Task: estimate the DFT (LDA) result for BaMn2PBi (space group I4mm) (remark: not the ground state).
Answer: DOS near E_F (about ±0.2 eV) 0.839 states/eV per atom, spin polarisation in the vicinity of the Fermi level -17.20 %, maximum spin magnetic moment on a single atom 1.749 Bohr magnetons, magnetocrystalline anisotropy energy (positive for an easy axis) 0.249 meV/atom, MAE per unit volume (positive for easy-axis anisotropy) 1.878 MJ/m³ and orbital magnetic moment of the most magnetic element 0.062 Bohr magnetons

Task: estimate the LDA (VWN) result for ScGa (space group Pnma).
Answer: DOS near E_F (about ±0.2 eV) 0.842 states/eV per atom

Q: What does OFR2 give for AlMnPd6 (space group P4/mmm)?
A: The DOS near E_F (about ±0.2 eV) is 0.852 states/eV per atom, the spin polarisation in the vicinity of the Fermi level is -1.21 % and the maximum spin magnetic moment on a single atom is 3.885 Bohr magnetons.

Task: estimate the vdW-DF-C09 result for La2PdCuO6 (space group R-3).
Answer: DOS near E_F (about ±0.2 eV) 0.461 states/eV per atom

Task: estimate the optPBE-vdW result for ZrNiGe (space group P4/nmm).
Answer: DOS near E_F (about ±0.2 eV) 0.510 states/eV per atom

Task: estimate the revTPSS result for Ta6Mo (space group I4/mmm) (at 3 GPa).
Answer: DOS near E_F (about ±0.2 eV) 1.170 states/eV per atom

Q: What does BEEF-vdW give for VNi2Si (space group P21/m)?
A: The DOS near E_F (about ±0.2 eV) is 0.700 states/eV per atom.

Task: estimate the MS-PBEl result for Cs2RuCl5Br (space group I4mm) ([100] axis strained uniaxially by +1.5%).
Answer: DOS near E_F (about ±0.2 eV) 0.554 states/eV per atom, spin polarisation in the vicinity of the Fermi level -100 % and maximum spin magnetic moment on a single atom 1.478 Bohr magnetons

Task: estimate the rev-vdW-DF2 result for 1T-VTe2 (space group P-3m1) (+3% biaxial strain in the (0001) plane).
Answer: DOS near E_F (about ±0.2 eV) 0.873 states/eV per atom, mean carrier speed at the Fermi energy 2.017 10⁵ m/s, spin polarisation in the vicinity of the Fermi level 61.85 %, maximum spin magnetic moment on a single atom 1.228 Bohr magnetons, MAE per unit volume (positive for easy-axis anisotropy) -2.259 MJ/m³ and orbital magnetic moment of the most magnetic element -0.023 Bohr magnetons

Q: What does DFT-PBEsol give for Cu5AgP (space group P4/mmm)?
A: The DOS near E_F (about ±0.2 eV) is 0.338 states/eV per atom.

Q: What does BEEF-vdW give for Co2Nb3Ge4 (space group C2/m) (same cell size and shape as Co2Hf3Ge4)?
A: The DOS near E_F (about ±0.2 eV) is 0.645 states/eV per atom, the spin polarisation in the vicinity of the Fermi level is -12.15 % and the maximum spin magnetic moment on a single atom is 0.527 Bohr magnetons.

Q: What does DFT-PBEsol give for MnCo4Ni4 (space group I4/mmm)?
A: The DOS near E_F (about ±0.2 eV) is 1.256 states/eV per atom, the spin polarisation in the vicinity of the Fermi level is -49.33 %, the G_VRH is 99.47 GPa, the VRH-averaged elastic modulus E is 257.4 GPa, the second-order elastic constant C11 is 383.1 GPa and the second-order elastic constant C12 is 71.99 GPa.

Q: What does DFT-PBEsol give for Ag5CuO2Te (space group P4/mmm) (same cell size and shape as Na5CuO2Te)?
A: The DOS near E_F (about ±0.2 eV) is 0.281 states/eV per atom.

Q: What does LDA (VWN) give for In2SnSTe2 (space group P3m1) (remark: doubtful)?
A: The DOS near E_F (about ±0.2 eV) is 0.455 states/eV per atom.

Q: What does MGGAC give for VRhCoIr (space group Pmmm) (+1.6% equibiaxial strain in (001))?
A: The DOS near E_F (about ±0.2 eV) is 0.540 states/eV per atom and the mean carrier speed at the Fermi energy is 4.341 10⁵ m/s.

Q: What does TM give for Ti4TaC5 (space group I4/m)?
A: The DOS near E_F (about ±0.2 eV) is 0.215 states/eV per atom.

Task: estimate the DFT-PBEsol result for Mg2Pd6B (space group Fm-3m) ([110] axis strained uniaxially by +1.5%).
Answer: DOS near E_F (about ±0.2 eV) 0.383 states/eV per atom, strain energy 1.544 meV/atom and σ_uniaxial (tensile > 0) 2.282 GPa

Q: What does r2SCAN+rVV10 give for Pb3MgO (space group Pm-3m) (remark: doubtful)?
A: The DOS near E_F (about ±0.2 eV) is 0.357 states/eV per atom.

Q: What does DFT (r2SCAN) give for Zr4C3 (space group R-3m)?
A: The DOS near E_F (about ±0.2 eV) is 0.344 states/eV per atom, the G_VRH is 96.46 GPa, the VRH-averaged elastic modulus E is 241.7 GPa, the second-order elastic constant C11 is 376.9 GPa, the second-order elastic constant C12 is 86.46 GPa and the second-order elastic constant C13 is 63.97 GPa.

Q: What does hybrid DFT (HSE06) give for Y2PdMn3Sn4 (space group P-4m2)?
A: The DOS near E_F (about ±0.2 eV) is 0.337 states/eV per atom, the spin polarisation in the vicinity of the Fermi level is -37.03 % and the maximum spin magnetic moment on a single atom is 4.491 Bohr magnetons.

Task: estimate the DFT (r2SCAN) result for TaGe2 (space group I4/mmm).
Answer: DOS near E_F (about ±0.2 eV) 0.258 states/eV per atom, mean carrier speed at the Fermi energy 8.457 10⁵ m/s, G_VRH 133.2 GPa, VRH-averaged elastic modulus E 313.3 GPa, energy difference ΔE with respect to the P6222 phase 50.85 meV/atom and Poisson's ratio (Voigt–Reuss–Hill average) 0.176

Measurements on Co3Sn2S2 (R-3m) find an ordered moment of 0.3 μB (rhombohedral shandite, for Co, earlier transport measurements as cited).
Task: estimate the DFT (r2SCAN) result for shandite-type Co3Sn2S2.
Answer: DOS near E_F (about ±0.2 eV) 0.299 states/eV per atom, spin polarisation in the vicinity of the Fermi level 97.62 % and maximum spin magnetic moment on a single atom 0.414 Bohr magnetons

Task: estimate the DFT (r2SCAN) result for CoNi2CuSn4 (space group P3m1) (sheared by +2.25% between the [0001] and [11-20] axes).
Answer: DOS near E_F (about ±0.2 eV) 0.554 states/eV per atom, strain energy 2.007 meV/atom and shear component of the stress tensor 1.653 GPa

Task: estimate the LDA (VWN) result for Ti4CoCu (space group P4/mmm).
Answer: DOS near E_F (about ±0.2 eV) 0.708 states/eV per atom and maximum spin magnetic moment on a single atom 0.001 Bohr magnetons

Task: estimate the DFT (LDA) result for LaGa2 (space group P6/mmm) ([1-100] axis strained uniaxially by -2%).
Answer: DOS near E_F (about ±0.2 eV) 0.620 states/eV per atom, mean carrier speed at the Fermi energy 4.259 10⁵ m/s, strain energy 4.497 meV/atom and σ_uniaxial (tensile > 0) -3.090 GPa

Task: estimate the HISS result for orthorhombic Ti3Sn (under 12 GPa pressure).
Answer: DOS near E_F (about ±0.2 eV) 0.531 states/eV per atom

Task: estimate the DFT-PBEsol result for TiNi2Au (space group P4/mmm).
Answer: DOS near E_F (about ±0.2 eV) 1.481 states/eV per atom, mean carrier speed at the Fermi energy 1.567 10⁵ m/s, G_VRH 63.15 GPa, VRH-averaged elastic modulus E 171.4 GPa, second-order elastic constant C11 295.1 GPa and second-order elastic constant C12 123.0 GPa

As measured, Cu3Au (Pm-3m) has a C11 of 190.7 GPa (fcc, single crystal, ordered), a C12 of 138.3 GPa (single crystal) and a C44 of 68 GPa (L1_2, single crystal, 298 K). As measured, Cu3Au (fcc, Fm-3m) has a Young's modulus of 114.74 GPa (polycrystal).
Task: estimate the optB86b-vdW result for L12 Cu3Au.
Answer: DOS near E_F (about ±0.2 eV) 0.290 states/eV per atom, G_VRH 50.09 GPa, VRH-averaged elastic modulus E 135.6 GPa, second-order elastic constant C11 193.5 GPa, second-order elastic constant C12 133.8 GPa and second-order elastic constant C44 70.89 GPa

Task: estimate the WC result for InB3N3P (space group Amm2).
Answer: DOS near E_F (about ±0.2 eV) 0.324 states/eV per atom

Q: What does DFT-PBEsol give for Ti5In4Ga (space group P4/mmm) (under uniaxial strain of +3% in the [110] direction, other dimensions fixed)?
A: The DOS near E_F (about ±0.2 eV) is 0.853 states/eV per atom and the σ_uniaxial (tensile > 0) is 4.805 GPa.

Q: What does DFT (r2SCAN) give for Co2NiCu3Sn2 (space group Pm) ([001] axis strained uniaxially by -1%)?
A: The DOS near E_F (about ±0.2 eV) is 0.540 states/eV per atom, the spin polarisation in the vicinity of the Fermi level is -28.93 % and the maximum spin magnetic moment on a single atom is 1.591 Bohr magnetons.

Q: What does PBEsol+SOC give for YTe (space group P-6m2)?
A: The DOS near E_F (about ±0.2 eV) is 1.355 states/eV per atom and the mean carrier speed at the Fermi energy is 2.675 10⁵ m/s.